Simulation summary

compound	space group	theory	result	experiment
CrSiTe₃	R3̄, no. 148	r²SCAN+rVV10	calculated VBM–CBM gap 0.65 eV	band gap 0.4 eV (layered rhombohedral R-3, single crystal, 300 K, UV-visible absorption)
SnTeSe	P1	rVV10	volume 29.6 Å^3/atom	-